Simulation summary

We ran HSE on an Al(Sn) center (site 1 of 3) in Sn2PtLa (P21/m, monoclinic) (1 in 16) and found that its substitution energy is -0.30 eV.

We ran HSE on orthorhombic RuB2 and found that its computed band gap is 0.00 eV. Experimentally, RuB2 (Pmmn) has a band gap of 0 eV (a metal, no gap).

When a Mn(Ni)^× center in Ni2Pd9Mn (P4/mmm, tetragonal) (48-atom cell, from the pure elements) is calculated with N12 (remark: doubtful: it includes the strain energy of another functional's geometry), the formation energy is -0.72 eV.

We ran HSE12 on a (11-20) slab of Zn2KCsAs2 (P-3m1, trigonal) (6.3 Å film) and found that its ionization energy is 4.15 eV.